Task: estimate the DFT (PBEsol) result for ZrTaCN (P3m1).
Answer: electron-phonon resistivity at 300 K 18.9 μΩ cm

Task: estimate the DFT (PBEsol) result for FeSi-type PtGa (on the lattice of PtAl).
Answer: average nearest-neighbor distance 2.577 Å and average distance from the Ga site to its 7 nearest neighbors 2.607 Å

Task: estimate the DFT (PBEsol) result for TiWMoNi (F-43m, No. 216).
Answer: compression modulus 232 GPa

Task: estimate the DFT (PBEsol) result for AlWCAs (P3m1, No. 156).
Answer: elastic stiffness c13 105.5 GPa, elastic stiffness c33 180.7 GPa, elastic stiffness c44 50.55 GPa, orientationally averaged unscreened plasma frequency 6.606 eV, intraband plasma energy for polarisation parallel to the basal plane 5.042 eV and free-carrier plasma energy in the c direction 8.948 eV

Q: What does DFT (PBEsol) give for half-Heusler LuNiSb (F-43m, No. 216)?
A: The calculated lowest direct band-gap energy E_dir is 1.241 eV.

Experiment gives unstrained HfH2 (tetragonal, I4/mmm) a = 4.882 Å (298 K, face-centred tetragonal cell) and a density of 11.4 g/cm³ (298 K).
Task: estimate the DFT (PBEsol) result for epsilon-hafnium dihydride (I4/mmm, No. 139) (-0.8% biaxial strain in the (001) plane).
Answer: lattice parameter a 3.438 Å, cell parameter along the c axis 4.278 Å, density ρ 11.85 g/cm^3, average nearest-neighbor distance 2.025 Å, shortest H–neighbor distance in the first coordination shell 2.025 Å and distance from H to its farthest first-shell neighbor 2.139 Å

Q: What does HSE06@PBE give for SnCdZnTe3 (P3m1, No. 156)?
A: The calculated lowest direct band-gap energy E_dir is 1.579 eV.

Q: What does DFT (PBEsol) give for ordered Cd0.75Hg0.25S (Cm, No. 8)?
A: The compression modulus is 61 GPa.

Experiment gives SrS (Fm-3m) a = 6.02 Å (298 K) and a density of 3.643 g/cm³.
Q: What does DFT (PBEsol) give for rock-salt SrS (Fm-3m)?
A: The lattice parameter a is 5.968 Å, the density ρ is 3.739 g/cm^3, the average nearest-neighbor distance is 2.984 Å and the average distance between S and its 6 nearest neighbours is 2.984 Å.

Task: estimate the r2SCAN meta-GGA result for NiCuAl3 (P3m1, No. 156).
Answer: ρλ figure of merit for basal-plane transport 13.53 10⁻¹⁶ Ω m², bulk resistivity × MFP, c direction 18.39 10⁻¹⁶ Ω m², νH 0.215, aggregate compressional wave velocity VP 7.292 km s⁻¹, aggregate shear-wave velocity VS 4.394 km s⁻¹ and θD from the mean sound velocity 600.4 K

Task: estimate the GLLB-SC result for Al3P2Sb (I-4m2, No. 119) (remark: doubtful).
Answer: conduction-band effective mass 0.35 m0

Q: What does DFT (PBEsol) give for ScGaAl2N4 (P-42m) (+1.2% biaxial strain in the (001) plane)?
A: The elastic stiffness c33 is 220.1 GPa, the elastic stiffness c44 is 112.3 GPa, the ΔE vs. the undeformed cell is 1.860 meV atom⁻¹, the mean in-plane normal stress in the tension-positive convention is 2.200 GPa, the νH is 0.309 and the aggregate compressional wave velocity VP is 8.325 km s⁻¹.

Q: What does DFT (PBEsol) give for WCu (P4/nmm, No. 129)?
A: The enthalpy of formation is 0.35 eV atom⁻¹.

Measurements on ZrB2 (P6/mmm) find a volume of 10.18 Å³/atom (diffraction).
Task: estimate the DFT (PBE) result for AlB2-type zirconium diboride.
Answer: atomic volume 10.3 A^3/atom

Measurements on Lu (P63/mmc) at ambient pressure find a volume of 29.50 Å³/atom (diffraction).
Q: What does DFT (PBEsol) give for hexagonal close-packed lutetium (at 8 GPa)?
A: The atomic volume is 24.2 A^3/atom.

In experiments on NaNCO (R3m), the volume is 13.93 Å³/atom (diffraction).
Q: What does MACE-MPA-0 (machine-learned potential) give for NaNCO (R3m)?
A: The atomic volume is 15.0 A^3/atom.

When Si (Fd-3m) is measured, the highest zone-centre phonon is 521 cm⁻¹ (at room temperature, by Raman spectroscopy).
Task: estimate the DFT (PBEsol) result for diamond cubic silicon (Fd-3m, No. 227) (remark: without LO-TO splitting).
Answer: highest-frequency Γ mode without LO–TO splitting 509 1/cm

Q: What does PET-OMat-S (machine-learned potential) give for Ti (P6/mmm) (at 4 GPa) (remark: without LO-TO splitting)?
A: The highest-frequency Γ mode without LO–TO splitting is 222 1/cm.

Q: What does PW91 give for Ta3NbC4 (Pm-3m) (remark: doubtful)?
A: The N(E) within ~0.4 eV of EF is 0.319 states/eV per atom.

As measured, unstrained AlP (F-43m) has a band gap of 2.52 eV.
Task: estimate the HSE06 hybrid DFT result for zinc-blende aluminum phosphide (-1.5% biaxial strain in the (001) plane).
Answer: calculated Eg 2.17 eV

As measured, Ca (Fm-3m) has a volume of 43.93 Å³/atom (298 K, diffraction).
Task: estimate the DFT-LDA result for calcium (Ca) (Im-3m, No. 229).
Answer: atomic volume 37.0 A^3/atom

Task: estimate the DFT (PBEsol) result for MoHfC2 (P-3m1, No. 164) (on the lattice of MoVC2).
Answer: average nearest-neighbor distance 2.117 Å and average distance from the Hf site to its 6 nearest neighbors 2.202 Å

Q: What does SevenNet-0 (machine-learned potential) give for B2NP (I-42d, No. 122) (+1% biaxial strain in the (110) plane)?
A: The atomic volume is 8.5 A^3/atom.

Task: estimate the DFT (PBEsol) result for BPSe4 (I-4, No. 82).
Answer: θD from the mean sound velocity 249.8 K